Calculated properties

| crystal | symmetry | case | theory | remark | volume per atom [A^3/atom] | measured |
|---|---|---|---|---|---|---|
| Pt₃TeSe₃S₂ | Cm | -1.5% isotropic strain within the (010) plane | DFT (PBEsol) | - | 19.9 | - |
| WCrSi4C6 | P3m1 | - | SevenNet-0 (machine-learned potential) | - | 10.7 | - |
| Fe4IrCoGe2 | P-4m2 | - | MACE-MPA-0 (machine-learned potential) | - | 12.5 | - |
| CuFe₃Ni₃ | R3m | - | r2SCAN meta-GGA | - | 11.3 | - |
| CaH₂ (calcium hydride) | Fm3̄m | initial space group Pa-3 | DFT (PBEsol) | - | 12.9 | CaH2 (Pnma): volume = 12.25 Å³/atom (150 K, diffraction) |
| Mo3Ag4Cu | P2/m | - | DFT (PBEsol) | - | 15.5 | - |
| HfZrSnTe₆ | P3m1 | +0.8% isotropic strain within the (112̄0) plane | rev-vdW-DF2 | - | 31.2 | - |
| TaVNi₈ | Pmmm | - | SevenNet-l3i5 (machine-learned potential) | - | 11.7 | - |
| Mg₅Pt₃ | Cmmm | - | DFT (PBEsol) | - | 16.4 | - |
| C₁₄H₁₂N₂O₄ | P1̄ | +0.8% isotropic strain within the (001) plane | r²SCAN+D3(BJ) | - | 9.2 | unstrained C14H12N2O4 (P-1): volume = 9.58 Å³/atom (150 K, diffraction) |
| AlPb₂NbO₆ | Amm2 | - | MACE-MPA-0 (machine-learned potential) | - | 13.0 | - |
| Nb₂Co₃Cu | R3̄m | - | PET-OMat-S (machine-learned potential) | - | 13.0 | - |
| Ca₂SiO₄ (dicalcium silicate) | P2₁/m | - | DFT (PBEsol) | - | 12.9 | Ca2SiO4 (P21/c): volume = 14.02 Å³/atom (298 K, diffraction) |
| CrTiNbN₃ | P3m1 | +0.75% isotropic strain within the (101̄0) plane | SevenNet-0 (machine-learned potential) | - | 9.9 | - |
| Nb₂Ru | I4/mcm | - | r2SCAN meta-GGA | - | 17.2 | - |
| TiNbAl₆ | Cmme | under an applied pressure of 6 GPa | r2SCAN meta-GGA | - | 15.0 | - |
| SnSi₅ | C222 | - | mBEEF | - | 22.0 | - |
| Hf5Cd3 | P4/mmm | - | PET-OMat-S (machine-learned potential) | - | 21.8 | - |
| FeAlGe | I4mm | - | MS1 | - | 13.0 | - |
| MnRuCoGa | R3m | - | r2SCAN meta-GGA | doubtful | 12.7 | - |
| Sr₄ZnCdGe₄O₂S₁₂ | P4̄ | - | DFT (PBEsol) | - | 23.0 | - |
| hexagonal zirconium monoxide | - | - | MACE-MPA-0 (machine-learned potential) | - | 13.1 | ZrO (Fm-3m): volume = 12.33 Å³/atom (diffraction) |
| Cu₄ZnCdSi₂S₄Se₄ | P1 | ε_[010] = +1%, uniaxial | DFT (PBEsol) | - | 19.8 | - |
| TiWInC | P6₃mc | - | DFT-LDA | - | 13.9 | - |
| La₂ScAlO₆ | C2/m | - | r²SCAN+rVV10 | - | 12.0 | - |
| BaCaMnO₄ | I4mm | ε_[001] = +0.5%, uniaxial | MACE-MPA-0 (machine-learned potential) | - | 14.1 | - |
| In₄GaAs₅ | I4̄ | - | PET-OMat-S (machine-learned potential) | - | 28.4 | - |
| NbGeO₄ | Cmmm | - | PET-OMAD-S (machine-learned potential) | - | 10.5 | - |
| LiBGeS₄ | I4̄ | ordering with I4̄ symmetry, 78% of pairs unlike | DFT (PBEsol) | - | 18.3 | - |
| Mg₄CdZnS₆ | P2/m | - | r2SCAN meta-GGA | - | 17.9 | - |
| NbMoCu₃Al₃ | Pmm2 | ε_[001] = +1.2%, uniaxial | r2SCAN meta-GGA | - | 14.3 | - |
| Rh₃Ni₃Ru₂Al₈ | P4/mmm | - | HISS | - | 12.5 | - |